Computed values

HSE run on Br5RbSn2 [I4/mcm] finished: unit cell dimension a = 8.528 angstrom, lattice parameter c = 15.357 angstrom; vs lab value: a = 8.433, c = 14.735 Å (tetragonal, (NH4)Pb2Br5 type, 295 K, neutron powder diffraction)